1. TaVO5 (P2_1/m, #11), (010) face, d_slab = 3.7 Å: r²SCAN+rVV10 electron affinity 4.95 eV
2. Li2TaNbO6 (R-3, #148), (11-20) face, d_slab = 7.8 Å: HSE06@PBE calculated band gap 4.63 eV
3. InPS4 (I-4, #82), neutral S self-interstitial, 30 atoms per supercell: HSE06@PBE calculated widest gap near the Fermi level 2.907 eV, calculated gap between filled and empty levels 2.907 eV [measured: undoped InPS4 (I-4): band gap = 3.44 eV]
4. LiAg2Cu2Cl5 (Cm, #8): DFT-PBE highest zone-centre vibration of the computed cell 341.8 cm⁻¹
5. Pt3CuAl8 (Cmmm, #65): optB88-vdW density of states within about 0.4 eV of the Fermi level 0.369 states/eV per atom
6. InGa2P3 (P3m1, #156), neutral P vacancy (next to 1 Ga and 3 In), 24-atom cell, μi = μi(pure element): DFT (LDA) (remark: doubtful: it includes the strain energy of another functional's geometry) formation energy 2.27 eV
7. HfZr3O8 (I-42m, #121), Nb substituting for Zr (site 1 of 2), 1 out of 12: r²SCAN+D3(BJ) (remark: doubtful: differences from other cells or methods may come from unequal k-meshes, smearings or other settings) largest spin moment on one atom 0.466 μB
8. Li8S3O (Pm-3m), P substituting for O, 1 in 4: DFT-PBE net spin moment of the cell 0.999 μB, largest spin moment on one atom 0.275 μB
9. Si5GeN8 (R-3m): DFT-PBEsol formation energy -0.97 eV/atom
10. In2NAs (P3m1, #156): DFT-PBEsol lattice constant a 3.864 Å, lattice constant c 6.578 Å, density 6.220 g/cm³, mean distance to the nearest neighbour 2.290 Å, shortest distance between two atoms 2.161 Å
11. rutile molybdenum dioxide: DFT-PBEsol density of states within about 0.2 eV of the Fermi level 0.318 states/eV per atom
12. Hf2TiC3 (Cmmm, #65): DFT-PBEsol formation energy -0.93 eV/atom
13. WMoTe4 (P2_1/m, #11), Cl substituting for Te (site 3 of 4), 1 out of 16: PBE+D3(BJ) lattice constant a 6.262 Å, lattice constant b 3.451 Å, lattice constant c 13.69 Å, mean distance from the doped site to its 3 nearest neighbours 2.472 Å, change in volume per atom 0.149 %
14. WTi4C5 (R-3m, #166), P substituting for C (site 2 of 3), 20% P substitution: PW91 density of states within about 0.4 eV of the Fermi level 0.364 states/eV per atom
15. Cs2InAlBrCl5 (I4mm, #107): SevenNet-0+D3(BJ) (machine-learned potential) highest zone-centre vibration of the computed cell 344.3 cm⁻¹, energy of mixing from Cs2InAlBr6 and Cs2InAlCl6 in the Fm-3m structure 0.336 meV/atom
16. Rb4PtPdC4 (P-3m1), (11-20) surface, 5.3 Å film: revPBE (remark: doubtful: it includes the strain energy of another functional's geometry) surface energy 0.24 J/m2
17. Mg4Ag5Cd (P4/mmm), (110) surface, 9.5 Å film: DFT-PBE work function 4.13 eV
18. Re3S4Cl (P-1, #2), ultrathin sheet, 2-layer-thick film: PBE+D3(BJ) cleavage energy 0.40 J/m2
19. CdHgZn2S4 (Cm), (010) surface, 9.9 Å film: DFT-r2SCAN electron affinity 4.07 eV
20. Sr6AlGaN6 (P-6, #174): PET-OMat-S (machine-learned potential) volume 19.6 Å³/atom
21. Hf2IrPtSi2 (Pmc21), Cu substituting for Pt, 1 in 4: DFT-PBEsol lattice constant a 3.855 Å, lattice constant b 7.432 Å, lattice constant c 6.489 Å, mean distance from the doped site to its 4 nearest neighbours 2.448 Å, change in volume per atom -0.640 %
22. ilmenite CdSnO3 (R-3): SevenNet-0 (machine-learned potential) formation energy -1.47 eV/atom
23. HfZr3SSe7 (P3m1), neutral Hf-on-Zr antisite (site 1 of 3), 36-atom cell, from the pure elements: PBE+D3(BJ) formation energy 0.02 eV
24. silver, (0001)-oriented slab, ~7 Å thick, outermost Ag replaced by Co: DFT-PBEsol magnetic moment 1.24 μB/atom